formula, symmetry, case, measured, functional, remark, computed band gap [eV]
Ca2Pd2Mg, Immm, -, -, HISS, -, 0.0
BeCd4MgSe2Te4, C2, -, -, BEEF-vdW, -, 0.8
AgK2Sb, Cmcm, -0.75% [100] uniaxial strain, -, HSE06, -, 1.7
BrCl3Sn, Pmn2_1, at a pressure of 3 GPa, -, r2SCAN+D3(BJ), -, 2.9
CdCl3Cs, P6_3/mmc, constrained to the FrCdCl3 lattice, "CdCl3Cs (hexagonal perovskite, P63/mmc): optical gap = 5.13 eV (nanostructure, diffuse reflectance UV-vis)", HSE06, -, 5.1
MnNaSb, P4/nmm, -, -, HSE06, not the ground state; doubtful, 0.6
HfNbV2C4, P2/m, -, -, HSE06, -, 0.0
CaNiSi2, P6_3/mmc, -, -, r2SCAN, -, 0.0
Ir2Mg3RhSi3, P-62m, -, -, LDA, -, 0.0
LaCoPoO6, P312, -, -, MGGAC, -, 2.2
SrTiF5, C2/c, at 1.5 GPa, -, evGW0@r2SCAN, -, 5.9
GaLa2Ni, P4/mmm, -, -, PBEsol+SOC, -, 0.0